| Crystal | Space group | Case | Theory | Result | measured |
|---|---|---|---|---|---|
| CaMn2P2 | P-3m1 | - | GGA-PBEsol | electronic density of states near the Fermi level (within about 0.2 eV) 0.666 states/eV per atom; spin polarisation in the vicinity of the Fermi level 13.19 %; largest atomic spin magnetic moment 1.656 μB | ordered moment = 4.2 μB (single crystal, for Mn, 6 K, single-crystal neutron diffraction) |
| orthorhombic InBPAs | Pmm2, no. 25 | - | r2SCAN+D4 | electronic density of states near the Fermi level (within about 0.2 eV) 0.019 states/eV per atom | - |
| trigonal Ti2TaNb3 | P3m1, no. 156 | - | r2SCAN+D3(BJ)+SOC | electronic density of states near the Fermi level (within about 0.2 eV) 1.309 states/eV per atom | - |
| tetragonal CaLiSn | I4/mmm, no. 139 | - | r2SCAN+SOC | electronic density of states near the Fermi level (within about 0.2 eV) 0.496 states/eV per atom | - |
| PdNiB2 | Pmn21 | - | r2SCAN meta-GGA | electronic density of states near the Fermi level (within about 0.2 eV) 0.367 states/eV per atom | - |
| AuB3 | P-6m2 | - | DFT-LDA | electronic density of states near the Fermi level (within about 0.2 eV) 0.049 states/eV per atom | - |
| Fe3Si | Fm-3m | -1.6% uniaxial strain along [001] | r2SCAN meta-GGA | electronic density of states near the Fermi level (within about 0.2 eV) 0.726 states/eV per atom; ⟨vF⟩ 4.038 10⁵ m/s; spin polarisation in the vicinity of the Fermi level -43.47 %; largest atomic spin magnetic moment 2.660 μB; energy difference ΔE with respect to the unstrained lattice 0.320 meV per atom; uniaxial tensile stress (negative in compression) -0.665 GPa | unstrained Fe3Si (D0_3 (AlFe3 type), Fm-3m): ordered moment = 2.2 μB (for Fe, 0 K, C site) |
| monoclinic InGa3AsSb3 | Cm, no. 8 | 1.5 GPa | GGA-PBEsol | electronic density of states near the Fermi level (within about 0.2 eV) 0.382 states/eV per atom | - |